Calculations on C15 ScAl$_{2}$ with vdW-DF3-opt2 yield an atomic volume of 18 Å^3/atom.

Calculations on zinc-blende GaP in F$\bar{4}$3m with DFT-LDA yield a unit cell dimension a of 5.391 Å. In experiments on it, a = 5.45 Å (cubic, 298 K).

With vdW-DF3-opt2, we obtain for YNiC$_{2}$ in Amm2 a longitudinal wave velocity v$_{l}$ of 7.11 km s⁻¹, a transverse sound velocity v$_{t}$ of 4.14 km s⁻¹ and a Debye temperature θ$_{D}$ of 592 K. As measured, YNiC2 (Cm) has a Debye temperature of 620 K (polycrystal, calorimetric, relaxation calorimetry).

With LAK, we obtain for γ′-Ni$_{3}$Al an atomic volume of 12 Å^3/atom.

With SCAN, we obtain for Sc$_{3}$CrO$_{6}$ in R$\bar{3}$ a spin moment at the Cr site of 2.41 μ_B.

Calculations on sulvanite (Cu$_{3}$VS$_{4}$) with GGA-PBEsol yield an atomic volume of 19 Å^3/atom. When it is measured, the volume is 19.59 Å³/atom (diffraction).

With r2SCAN0, we obtain for TiS$_{3}$ in P2$_{1}$/m a highest zone-center phonon frequency with LO-TO splitting of 609 1/cm.

Calculations on BaV2O6·H2O in P212121 with r2SCANh yield a bulk modulus K of 34 GPa.

With MS2, we obtain for SiI$_{4}$ in Pa$\bar{3}$ a unit cell dimension a of 12.511 Å. Experimentally, it has a = 11.99 Å (cubic, X-ray diffraction).

Calculations on K2Hg3Sn2S8 in Aea2 with SCAN yield an atomic volume of 28 Å^3/atom. When it is measured, the volume is 27.20 Å³/atom (293 K, diffraction).

With SCAN, we obtain for orthorhombic CsPbBr$_{3}$ a calculated energy band gap of 2.3 eV.

Calculations on LaB$_{6}$ in Pm$\bar{3}$m with GGA-PBE yield a modulus of elasticity in shear (isotropic) of 130 GPa, a polycrystalline elastic modulus E of 312 GPa, an isotropic transverse contraction ratio of 0.202, an elastic stiffness constant C$_{11}$ of 472 GPa, an elastic stiffness constant C$_{12}$ of 26.0 GPa and an elastic stiffness constant C$_{13}$ of 26.0 GPa. As measured, LaB6 (Pm-3m) has a Young's modulus of 488 GPa, a Poisson's ratio of 0.2, a C11 of 453 GPa and a C12 of 18.2 GPa (single crystal, 300 K, sound velocity).

Calculations on chalcopyrite AgGaS$_{2}$ (at the r2SCAN geometry) with LC-ωPBE yield a calculated energy band gap of 7.2 eV. Experimentally, it has a band gap of 2.76 eV (chalcopyrite).

Calculations on GdAs in Fm-3m with r2SCAN+rVV10 yield an atomic volume of 25 Å^3/atom. Experimentally, it has a volume of 25.08 Å³/atom (diffraction).

With HSE, we obtain for BaMgF$_{4}$ in Cmc2$_{1}$ an elastic stiffness constant C$_{33}$ of 99.5 GPa, an elastic stiffness constant C$_{44}$ of 22.0 GPa and an elastic stiffness constant C$_{66}$ of 30.9 GPa.

With r2SCAN+D3, we obtain for NiAs-type PtPb a formation enthalpy of -0.3 eV atom⁻¹. Experimentally, PtPb (P63/mmc) has a formation enthalpy of -69 kJ/mol (give or take 0.034, by direct synthesis calorimetry).

With r2SCAN+D4, we obtain for orthorhombic ErFeO$_{3}$ a unit cell dimension a of 5.565 Å, a b of 7.538 Å and a cell parameter along the c axis of 5.201 Å. As measured, it has a = 5.252, b = 5.576, c = 7.579 Å (orthorhombic distorted perovskite, Pbnm setting, diffraction, on the paper's own axes).

With PBE0, we obtain for 1T-CrTe$_{2}$ in P$\bar{3}$m1 a formation enthalpy of -0.3 eV atom⁻¹.

Calculations on LiF in Fm-3m with PET-OMat (a learned potential that was trained on PBE), at its own relaxed structure and not DFT's yield a formation enthalpy of -3.0 eV atom⁻¹. When it is measured, the formation enthalpy is -617 kJ/mol (rock-salt, sum of Born-Haber cycle steps).

With OFR2, we obtain for CsCl-type TmAu a formation enthalpy of -0.9 eV atom⁻¹.

With r2SCAN0, we obtain for hexagonal Fe$_{2}$P a spin moment at the Fe site of 3.23 μ_B. Measurements on Fe2P (P-62m) find an ordered moment of 2.2 μB (for Fe, the largest, at the site with five P neighbours, by neutron diffraction).

Calculations on Ba$_{3}$Cr$_{2}$O$_{8}$ in R$\bar{3}$m with revPBE+D3 yield a formation enthalpy of -2.5 eV atom⁻¹.

With revPBE+D3, we obtain for Y5Pb3 in P63/mcm a net spin moment of 0.0 μ_B/atom.

With PBE0, we obtain for Fe$_{2}$MnGa in Fm$\bar{3}$m (remark: in its own antiferromagnetic order) a net spin moment of 0.0 μ_B/atom.

With GGA-PBE, we obtain for beta-UO$_{3}$ in P2$_{1}$ an atomic volume of 16 Å^3/atom. Experiment gives UO3 (Pm-3m) a volume of 17.82 Å³/atom (diffraction).

Calculations on chalcostibite CuSbS$_{2}$ with revPBE+D3 (remark: the highest of several in any direction) yield a wavenumber of the LO mode at the zone centre of 364 1/cm.

Calculations on rhombohedral Sb$_{2}$Te$_{3}$ with vdW-DF2 yield a calculated min. direct gap of 0.23 eV.

With r²SCAN, we obtain for YNi$_{2}$B$_{2}$C in I4/mmm a longitudinal wave velocity v$_{l}$ of 7.00 km s⁻¹, a transverse sound velocity v$_{t}$ of 3.63 km s⁻¹ and a Debye temperature θ$_{D}$ of 544 K. As measured, it has a Debye temperature of 533 K (single crystal, calorimetric, relaxation calorimetry).

Calculations on Cs$_{2}$HfF$_{6}$ in P$\bar{3}$m1 with RPBE (remark: the highest polar mode's) yield a TO phonon frequency at Γ of 428 1/cm.

With r2SCANh, we obtain for Nowotny–Juza LiCdP a calculated min. direct gap of 1.58 eV. Experimentally, LiCdP (F-43m) has a band gap of 1.3 eV (half-Heusler).

Calculations on laurite (RuS$_{2}$) with OFR2 yield an atomic volume of 15 Å^3/atom. As measured, it has a volume of 14.72 Å³/atom (diffraction).

Calculations on Mg$_{10}$Si$_{3}$O$_{14}$(OH)$_{4}$ in Pnn2 with B3LYP yield a calculated energy band gap of 7.4 eV.